Simulation summary

Crystal & Space group & System & Functional & Result & lab value \\
\hline
TiTa$_{3}$B$_{4}$ & Pmm2, #25 & - & r2SCAN+rVV10 & formation energy -0.92 eV per atom & - \\
ordered LaIn$_{0.5}$Ga$_{0.5}$O$_{3}$ & P2$_{1}$/c, #14 & - & HSE06 & calculated smallest direct gap 4.89 eV & - \\
Sr$_{4}$OI$_{3}$Br$_{3}$ & P6$_{3}$mc, #186 & - & r²SCAN & magnetic moment 0.00 μB/atom & - \\
Sr$_{2}$AgGaI & R3m, #160 & - & the learned potential PET-MAD, at its own relaxed structure and not DFT's & V$_{0}$ (MLIP-relaxed structure) 32.11 A^3/atom; MLFF-predicted E$_{form}$ after MLFF relaxation -0.954 eV per atom; MLIP energy above competing phases (MLIP-relaxed structures) -17 meV per atom & - \\
Cs$_{2}$AgAuCl$_{6}$ & I4/mmm, #139 & - & optB86b-vdW & calculated bandgap energy 0.39 eV & - \\
hafnium silicon telluride & P4/nmm, #129 & - & rev-vdW-DF2 & atomic volume 21.9 A^3/atom & volume 21.84 Å³/atom (diffraction) \\
Zr$_{2}$Co$_{3}$Ni & R$\bar{3}$m, #166 & - & r²SCAN & calculated bandgap energy 0.00 eV & - \\
HfTiMo & Imma, #74 & - & anisotropic Eliashberg theory in PBEsol & anisotropic Eliashberg T$_{c}$ 4.8 K & - \\
K2Cu2SnTe4 & Fmm2 & - & r2SCAN+rVV10 & calculated bandgap energy 0.25 eV & - \\
CaZn$_{2}$P$_{2}$ & P$\bar{3}$m1, #164 & - & HSE06+D3 & optical dielectric constant 9.03; lowest zone-center optical phonon frequency 102 cm⁻¹; maximum zone-center phonon frequency with LO-TO splitting 366 cm⁻¹ & - \\
LaY4Co4 & P-3m1 & - & PBEsol & atomic volume 23.2 A^3/atom & - \\
Zr$_{2}$SnB & P6$_{3}$/mmc, #194 & - & r²SCAN & density 6.67 g cm⁻³; cohesive energy E$_{c}$ 5.88 eV per atom; density of states at the Fermi level 0.266 per eV per atom & - \\
Pt$_{4}$Be$_{3}$ & P4/mmm, #123 & - & PBEsol & bulk resistivity at room temperature 3.3 micro-ohm cm & - \\
ZrCu2Be & Fm-3m & wavelength: 633, thickness: 10 & PBE & CIE 1976 colour parameter b* -3; C* (CIE L*C*h) 6; flat-surface solar absorptance 48 %; visible light transmittance of a 10 nm thick film 38 %; hyperbolic window width ΔE 0.00 eV & - \\
RbNbOCl$_{4}$ & C2, #5 & - & HSE06+D3 & formation energy -1.97 eV per atom & - \\
KNaReH9 & P-62m & - & HSE06 & calculated bandgap energy 6.41 eV & - \\